Crystal  Space group  Method  Result  experimental value
Cs4ICl3  Im-3m  DD-RSH-CAM with spin-orbit coupling  calculated Eg 7.1 eV  -
Ru: the Ru(0001) surface with 3 N and 3 H added, and 1 Ru removed, structure 73a78e  -  Ours   (PBEsol)  ΔE vs. initial structure -0.26 eV  -
Bi₂HgS₄  C2/m, monoclinic  r2SCAN+rVV10  net magnetic moment μ 0.0 μ_B/atom  -
Bi₅Cu₄S₁₀  C2/m, monoclinic  DFT-r2SCAN  mean atomic volume 22 A^3/atom  volume 22.17 Å³/atom (diffraction)